GGA-PBEsol run on trigonal magnesium germanium nitride (MgGeN2) (space group P3m1, no. 156), +0.8% biaxial strain in the (0001) plane finished: a-axis lattice constant = 3.235 angstrom, c = 5.348 angstrom, crystallographic density Dx = 4.281 g/cm^3, mean nearest-neighbour (NN) spacing = 1.881 angstrom, shortest Mg–neighbor distance in the first coordination shell = 1.995 angstrom, longest center-to-vertex distance in the Mg coordination polyhedron = 2.149 angstrom [expt.: unstrained MgGeN2 (Pna21): density = 4.41 g/cm³ (X-ray density, X-ray powder diffraction)]
GGA-PBEsol run on cubic ScZr3 (space group Pm-3m, no. 221) finished: E_form = 0.02 eV/atom
GGA-PBEsol run on alpha-copper gallium oxide, +1.2% uniaxial strain along [0001] finished: volume per atom = 11.0 Å³ per atom [expt.: unstrained CuGaO2 (R-3m): volume = 11.32 Å³/atom (diffraction)]
r²SCAN run on Ag2CuRu (space group P3m1) finished: in-plane ρ0 × λ (⊥ c) = 7.195 10⁻¹⁶ Ω m², ρλ along the c-axis = 12.45 10⁻¹⁶ Ω m²
GGA-PBE run on hexagonal boron nitride (BN) (space group P6_3/mmc, no. 194) finished: calculated lowest direct bandgap = 5.094 eV [expt.: BN (hexagonal (layered), P63/mmc): smallest direct gap = 6.42 eV (film, 300 K, photocurrent excitation spectroscopy)]
GGA-PBEsol run on antifluorite Rb2S (space group Fm-3m), +0.75% uniaxial strain along [001] finished: bulk modulus K = 18 GPa
GGA-PBEsol run on HfTi3N4 (space group Cmmm) finished: intrinsic resistivity at 300 K = 18.6 uOhm cm
DFT-LDA run on cubic SnNi2Sc (space group Fm-3m, no. 225), on the lattice of ScNi2Ga finished: D(E) averaged from about 0.2 eV below to about 0.2 eV above EF = 0.560 states/eV per atom, ⟨vF⟩ = 3.881 10⁵ m/s, highest spin moment of any atom = 0.000 μ_B
GGA-PBEsol run on rhombohedral TiTaC2 (space group R3m, no. 160) finished: crystallographic density Dx = 7.883 g/cm^3, mean nearest-neighbour (NN) spacing = 2.045 angstrom, a-axis lattice constant = 3.355 angstrom, c = 16.39 angstrom, mean bond length between the Ti site and its 4 nearest neighbours = 2.046 angstrom
PET-OMat-S (machine-learned potential) run on cubic Ga2CuCo (space group Fm-3m, no. 225), on the lattice of CoCuAl2 (remark: without LO-TO splitting) finished: top zone-centre optical mode = 205 cm⁻¹
B3PW91 run on alpha-germanium telluride finished: calculated band gap Eg = 1.22 eV [expt.: optical gap = 0.5 eV]
GGA-PBEsol run on cubic perovskite cesium cadmium fluoride (space group Pm-3m, no. 221) finished: CBM effective mass = 0.40 m_e
DFT-LDA run on BaHgO2 (space group R-3m), -0.5% biaxial strain in the (0001) plane finished: calculated band gap Eg = 2.21 eV
AM05 run on SiSn (space group P63mc), +0.75% biaxial strain in the (0001) plane finished: volume per atom = 27.3 Å³ per atom
GGA-PBEsol run on tetragonal ordered Hf0.5Ti0.5Ge (space group P4/mmm, no. 123) finished: elastic tensor component C13 = 37.27 GPa, elastic tensor component C33 = 286.1 GPa, elastic tensor component C44 = 14.46 GPa, Drude plasma energy ħω_p averaged over directions = 2.477 eV, free-carrier plasma energy in the ab plane = 2.483 eV, Drude plasma frequency for light polarized along c = 2.466 eV
GGA-PBEsol run on tetragonal HfTi2C3 (space group I4/mmm, no. 139) finished: crystallographic density Dx = 7.988 g/cm^3, mean nearest-neighbour (NN) spacing = 2.136 angstrom, a-axis lattice constant = 3.127 angstrom, c = 13.19 angstrom, mean bond length between the Hf site and its 6 nearest neighbours = 2.226 angstrom
GGA-PBEsol run on rhombohedral NaNCO (space group R3m, no. 160), at 4 GPa finished: lowest zone-centre optic mode frequency (negative when imaginary) = 147.7 cm⁻¹
r²SCAN run on Na2Zn (space group I4/mcm) finished: lowest zone-centre optic mode frequency (negative when imaginary) = 56.72 cm⁻¹
optB88-vdW run on rutile iridium oxide, -0.75% biaxial strain in the (100) plane finished: D(E) averaged from about 0.2 eV below to about 0.2 eV above EF = 0.500 states/eV per atom, E_strain = 1.201 meV/atom, half-trace of the in-plane stress tensor (compression negative) = -2.377 GPa
GGA-PBE run on tetragonal TiSi2C3 (space group I-4m2, no. 119) finished: mh* (harmonic average over directions) = 0.721 m_e
GGA-PBEsol run on rutile-type silica, at 8 GPa (remark: without LO-TO splitting) finished: top zone-centre optical mode = 960 cm⁻¹ [expt.: SiO2 (rutile (stishovite), P42/mnm) at ambient pressure: highest zone-centre phonon = 967 cm⁻¹ (Raman scattering)]
DFT-LDA run on tetragonal GaBP2 (space group P-4m2, no. 115) finished: calculated lowest direct bandgap = 0.266 eV
GGA-PBEsol run on β-tin (space group I4_1/amd, no. 141), +3% biaxial strain in the (001) plane finished: a-axis lattice constant = 6.000 angstrom, c = 3.111 angstrom, crystallographic density Dx = 7.040 g/cm^3, mean nearest-neighbour (NN) spacing = 3.099 angstrom, shortest Sn–neighbor distance in the first coordination shell = 3.099 angstrom, longest center-to-vertex distance in the Sn coordination polyhedron = 3.111 angstrom [expt.: unstrained Sn (tetragonal, I41/amd): a = 5.832, c = 3.182 Å (powder, 298 K, X-ray diffraction); unstrained Sn (white tin (β, body-centred tetragonal), I41/amd): density = 7.3 g/cm³]
GGA-PBEsol run on cubic gallium arsenide, at 6 GPa finished: bulk modulus K = 97 GPa [expt.: GaAs (zincblende, F-43m) at ambient pressure: bulk modulus = 75.5 GPa (300 K)]